{"formula": "Mo2SSe3", "sg": "Pmn21", "case": "As substituting for Se (site 1 of 3), 1 in 12", "xc": "PBE+D3(BJ)", "substitution energy [eV]": 1.4}
{"formula": "Nb2AsP", "sg": "Imm2", "case": "neutral As vacancy, under -0.75% of biaxial strain in the (001) plane ({001} on the underlying tetragonal axes), 36-atom cell", "xc": "GGA-PBEsol", "mean outward shift of the defect site's first shell of neighbours [Å]": -0.021, "largest shift of a host atom [Å]": 0.041}
{"formula": "Al-Cu compound Al2Cu", "case": "slab cut parallel to the (100) plane, thickness: approx. 9 Å", "xc": "r²SCAN", "work function [eV]": 4.1}
{"formula": "Si3H", "case": "2D form, outermost H replaced by F", "xc": "DFT-LDA", "ionization energy [eV]": 6.6}
{"formula": "Cr-Ni compound CrNi3", "sg": "I4/mmm", "xc": "revPBE", "remark": "not the ground state", "density of states within about 0.2 eV of the Fermi level [states/eV per atom]": 0.940, "mean Fermi velocity [10⁵ m/s]": 2.505, "spin polarisation near the Fermi level [%]": 42.75, "largest spin moment on one atom [μB]": 1.520}
{"formula": "cubic Li3Bi", "sg": "Fm-3m", "case": "Sb substituting for Bi, on 1 of 8 sublattice sites", "xc": "HSE06@PBE", "calculated widest gap near the Fermi level [eV]": 0.816, "calculated gap between filled and empty levels [eV]": 0.816, "experimental value": "undoped Li3Bi (Fm-3m): band gap 0.7 eV (thermal gap)"}
{"formula": "Al2GaB3N3P3", "sg": "P-62m", "xc": "DFT-LDA", "volume [Å³ per atom]": 14}
{"formula": "calcium copper phosphide (CaCuP)", "sg": "P63/mmc", "case": "(11-20) surface, 6.0 Å thick", "xc": "GGA-PBEsol", "surface energy [J/m²]": 1.3}
{"formula": "ilmenite TiFeO3", "case": "(0001) surface, 9.2 Å thick", "xc": "r²SCAN", "largest spin moment on one atom [μB]": 3.494}
{"formula": "rocksalt BaS", "sg": "Fm-3m", "case": "neutral S vacancy, 32-atom supercell", "xc": "r²SCANh", "remark": "doubtful: the k-mesh, or the interpolation on it, may be too coarse", "calculated widest gap near the Fermi level [eV]": 1.526, "net spin moment of the cell [μB]": 2, "experimental value": "undoped BaS (Fm-3m): band gap 3.88 eV"}
{"formula": "ordered MoSe0.5S1.5", "case": "2D form", "xc": "HSE", "remark": "doubtful", "ionization energy [eV]": 5.9}
{"formula": "InGaPSb", "sg": "P3m1", "case": "(11-20) surface, 4.2 Å thick", "xc": "GGA-PBEsol", "electron affinity [eV]": 3.9}
{"formula": "Ba2SrPbF4Cl2I2", "sg": "Pm", "xc": "GGA-PBEsol", "shear modulus (Hill average) [GPa]": 15.45, "Young's modulus (Hill average) [GPa]": 39.83, "highest zone-centre vibration of the computed cell [cm⁻¹]": 286.7, "energy of mixing from BaSrF2ClI and BaPbF2ClI in the Pm structure [meV/atom]": -6.575}
{"formula": "BiAlO3", "sg": "C2/m", "case": "(100) surface, 11.8 Å film", "xc": "GGA-PBE", "mean distance to the nearest neighbour [Å]": 1.966, "distance between the film's outermost nuclei [Å]": 10.04, "shortest distance between two atoms [Å]": 1.846}
{"formula": "barium zinc fluoride (BaZnF4)", "sg": "Cmc21", "case": "(010) surface, 14.6 Å thick", "xc": "B3LYP", "calculated band gap [eV]": 7.2}
{"formula": "cobalt platinum palladium silicide (Co2PtPdSi4)", "sg": "Pm", "case": "Ni substituting for Co (next to 2 Co, 2 Pt and 6 Si), on 1 of 8 sublattice sites", "xc": "GGA-PBEsol", "substitution energy [eV]": 0.2}
{"formula": "GeBiSbTe4", "sg": "R3m", "case": "2D form, 2 layers thick", "xc": "HSE06@PBE", "remark": "doubtful", "ionization energy [eV]": 4.9}
{"formula": "matlockite-type BiOI", "case": "2D form, 3 layers thick", "xc": "PBE+D3(BJ)", "electron affinity [eV]": 4.7}
{"formula": "Sr-In compound SrIn2", "case": "slab cut parallel to the (10-10) plane, thickness: approx. 9 Å", "xc": "GGA-PBEsol", "remark": "doubtful", "density of states within about 0.2 eV of the Fermi level [states/eV per atom]": 0.851}
{"formula": "niobium sulfide (NbS2)", "sg": "P63/mmc", "case": "2D form, 1-layer slab", "xc": "DFT-LDA", "work function [eV]": 6.3}
{"formula": "Ni2B", "sg": "I4/mcm", "case": "Zn substituting for Ni, 1 in 16", "xc": "r²SCAN", "density of states within about 0.4 eV of the Fermi level [states/eV per atom]": 0.519}
{"formula": "ordered In0.5Al1.5O3", "sg": "R3", "case": "neutral Al vacancy (site 2 of 3), 40-atom supercell", "xc": "PBE+D3(BJ)", "net spin moment of the cell [μB]": 2.999, "largest spin moment on one atom [μB]": 0.423}
{"formula": "trirutile-type MgTa2O6", "xc": "CHGNet 0.3.0 (machine-learned potential)", "volume [Å³ per atom]": 12, "experimental value": "volume 11.38 Å³/atom (diffraction)"}
{"formula": "Fe-Co-Ni compound FeCoNi", "sg": "C2/m", "xc": "GGA-PBEsol", "formation energy [eV per atom]": 0.0}